CSe2 (space group #136), at 0.5 GPa, started as P42/mnm by HSE06+D3 -> computed energy band gap 3.0 eV
Al4CuNi5 (space group #123) by MACE-MPA-0 (machine-learned potential) -> softest optical mode frequency at q = 0 (negative if unstable) 89.31 cm^-1
C5Hf2Si3 (space group #119) by MACE-MPA-0 (machine-learned potential) -> softest optical mode frequency at q = 0 (negative if unstable) 56.18 cm^-1
HfPd2NiGe2 (space group P-4m2) by r²SCAN -> V/N 16 Å3/atom
C10H8Br2F2Sb2Ni (space group #2), on the lattice of C10H8Br2F2Sb2Pt by rVV10 -> mean distance to the closest neighbouring atom 1.352 Å, average distance from the Ni site to its 2 nearest neighbors 1.845 Å
Ag2BiF8 (space group C2/m) by DFT-LDA -> V/N 14 Å3/atom
CH8N4O4Te (space group #2), +2% biaxial strain in the (100) plane by rev-vdW-DF2 -> computed direct gap E_g,dir 3.113 eV
FNa3Te (space group #221), +1.5% biaxial strain in the (001) plane by revTPSS -> hole conductivity effective mass (directional harmonic mean) 0.791 m_e, strain energy E_s 0.630 meV per atom, average of the two in-plane principal stresses (tension taken as positive) 0.968 GPa
GaMn3 (space group #194) by DFT-LDA (remark: not the ground state) -> density of states within about 0.2 eV of the Fermi energy 1.458 states/eV per atom, spin polarization near the Fermi level 44.26 %, maximum local spin moment 0.762 μB, spin-orbit-induced magnetic anisotropy energy (positive for an easy axis) -0.165 meV per atom, E_MCA/V (easy axis positive) -2.398 MJ/m³, orbital moment of the most magnetic element 0.006 μB; vs experiment: GaMn3 (D0_22, I4/mmm): magnetic anisotropy constant = 1 MJ/m³ (298 K); GaMn3 (I4/mmm): ordered moment = 2 μB (powder, for Mn, neutron diffraction)
BFe6GaIn (space group #174), spins ferromagnetic by GGA-PBEsol -> net magnetization 1.5 μB/atom
HfMgO5Ti (space group #36), +2.4% biaxial strain in the (001) plane, other dimensions held by HSE06+BSE -> E_B of the lowest-lying direct exciton 1.136 eV, E_X (lowest bright state) 3.730 eV, BSE refractive index at 589 nm 2.125
AsSbTe3 (space group #12) by r²SCAN+D4+SOC -> V/N 31 Å3/atom
L10 RhV, -1% uniaxial strain along [100] by HISS -> computed energy band gap 0.0 eV
Nb2Pd (space group #69) by HSE -> formation energy from the elements -0.3 eV atom⁻¹
Ga4AlP2As3 (space group Imm2), -1.2% biaxial strain in the (010) plane by r²SCAN -> a 3.903 Å, cell length b 3.978 Å, lattice parameter c 27.53 Å, density 4.605 g cm⁻³, mean distance to the closest neighbouring atom 2.393 Å, shortest Ga–neighbor distance in the first coordination shell 2.363 Å
C10H10F6ClN2P (space group C2/m), +3% shear strain between [100] and [010] by HSE06+D3 -> CBM effective mass 3.43 m_e
Ga4Al4Sb5As3 (space group P3m1), -0.75% biaxial strain in the (11-20) plane by PET-MAD-S 1.6+D3(BJ) (machine-learned potential) -> strain energy E_s 1.143 meV per atom, average of the two in-plane principal stresses (tension taken as positive) -0.932 GPa
Ag4SbBi (space group F-43m) by HSE -> computed energy band gap 0.0 eV
GeMnNSc6 (space group #216) by MS-B86bl -> density of states within about 0.2 eV of the Fermi energy 0.834 states/eV per atom, spin polarization near the Fermi level -65.40 %, maximum local spin moment 3.965 μB
CoPtTi6 (space group #139), -2% biaxial strain in the (001) plane by HSE -> V/N 15 Å3/atom
Ba2CoLiN (space group #123), on the lattice of Ba2CoAgN by GGA-PBEsol -> θ_D from elastic constants 271.2 K
Cd3STe4Zn2 (space group #8), at 1 GPa by GLLB-SC -> CBM effective mass 0.10 m_e
Sr4Te3 (space group R-3m), -2.4% uniaxial strain along [1-100] by HSE12 -> V/N 41 Å3/atom
ZrVCu2Ge4 (space group P4mm) by SOGGA -> V/N 15 Å3/atom
IrMoO5 (space group #38), at 4 GPa by GGA-PBEsol -> V/N 13 Å3/atom
NbVO5 (space group P4/nmm), +2% uniaxial strain along [001] by evGW@r²SCAN -> computed energy band gap 4.1 eV
K2NbS4V (space group #187) by HSE -> computed direct gap E_g,dir 0.432 eV
H2CoO2, sheet, spins 120° order by GGA-PBEsol -> work function 1.8 eV
Fe4MnPt3 (space group #47) by GGA-PBEsol -> a 3.666 Å, cell length b 3.776 Å, lattice parameter c 7.597 Å, density 13.63 g cm⁻³, mean distance to the closest neighbouring atom 2.616 Å
Al2C3W5 (space group #166), -4.5% biaxial strain in the (11-20) plane, other dimensions held by r²SCAN -> computed energy band gap 0.0 eV
bcc Ar (space group #229) by RS-DDH+SOC -> computed energy band gap 14.1 eV; vs experiment: Ar (solid, Fm-3m): band gap = 14.16 eV
davemaoite (CaO3Si) (space group #221), -4.5% uniaxial strain along [001] by WC -> CBM effective mass 0.40 m_e